Zr₃Ti₃Sn₂Pb (P6̄2m) by r²SCAN -> volume 21 Å³ per atom
La8Ag2Al (C2/m) by r²SCAN -> volume 32 Å³ per atom
SbAs₃N₄O₄ (P1) by r²SCAN -> volume 16 Å³ per atom
HfTi4C5 (I4/m) by PBEsol -> volume 10 Å³ per atom
Pt₂Ni₃Cu (P4/mmm) by EAM (force field) -> volume 12 Å³ per atom
HfZrTi2Se8 (C2/m) by r2SCAN+D3(BJ) -> volume 24 Å³ per atom
CdZn₂S₃ (R3m) by PBEsol -> volume 21 Å³ per atom
Ni₄In₂Sn₅Bi (P4̄2m) by PBEsol -> volume 20 Å³ per atom
Ag4CuZn5 (P4/mmm) by r²SCAN -> volume 15 Å³ per atom
K2Pb2Ge2O7 (P-3) by PBEsol -> volume 18 Å³ per atom
D023 MgAg₃ (I4/mmm) by PBEsol -> volume 17 Å³ per atom; vs experiment: MgAg3 (Pm-3m): volume = 17.34 Å³/atom (diffraction)
AuN2Te (P-1) by PET-OMat-S+D3(BJ) (machine-learned potential) -> volume 27 Å³ per atom
Rb₂AgNbSe₄ (Fddd) by PBEsol -> volume 31 Å³ per atom; vs experiment: volume = 32.20 Å³/atom (diffraction)
Mg₂Cd₂ZnS₅ (Imm2) by r²SCAN -> volume 23 Å³ per atom
Au₂Cu₃ (Immm) by r²SCAN -> volume 14 Å³ per atom
Mo₄Cr₃WMn₄Al₄ (P4̄3m) by r²SCAN (remark: doubtful: the cell isn't fully relaxed) -> volume 14 Å³ per atom
YLu₂Sc₃Pd₆ (Immm) by PBEsol -> volume 19 Å³ per atom
Ba₂Ca₂Ag₄TeS₃F₄ (I4mm) by PBEsol -> volume 19 Å³ per atom
Co2CuAg4Al (P4mm) by r²SCAN -> volume 15 Å³ per atom
Ta₅NbSi₄ (P4/m) by MS-B86bl -> volume 16 Å³ per atom
Ti₆Bi₂N (P3̄m1) by r2SCAN+rVV10+SOC -> volume 17 Å³ per atom
TiNb₂WCo₂ (I4mm) by SevenNet-0 (machine-learned potential) -> volume 15 Å³ per atom
Al4GaN3As2 (P1) by HSE06 -> volume 14 Å³ per atom
Sc4AsTe3 (I4/mmm) by PET-MAD-S 1.6 (machine-learned potential) -> volume 24 Å³ per atom
tetragonal GeS₂ (I4̄2d) by BLYP -> volume 28 Å³ per atom; vs experiment: volume = 22.88 Å³/atom (diffraction)
Sb₄As₂TeS₃ (Cm) by rev-vdW-DF2 -> volume 26 Å³ per atom
Pd₅AgAu₂ (Cmmm) by EAM (force field) -> volume 15 Å³ per atom
V₅Sb₄ (I4/m) by PET-OMat-S (machine-learned potential) -> volume 19 Å³ per atom
Ti2Nb4Ni9 (Cm) by HSE12 -> volume 13 Å³ per atom
Zr₅Sc₃Fe₂Co₆ (C2) by PBEsol (remark: doubtful: it relaxed to a cell whose proportions differ from the given one's by over 8%) -> volume 15 Å³ per atom
TaPt2Se2S3Te (Cm) by rev-vdW-DF2 -> volume 21 Å³ per atom
Ta₂Mn₃Au (P6₃/mmc) by MACE-MPA-0 (machine-learned potential) -> volume 14 Å³ per atom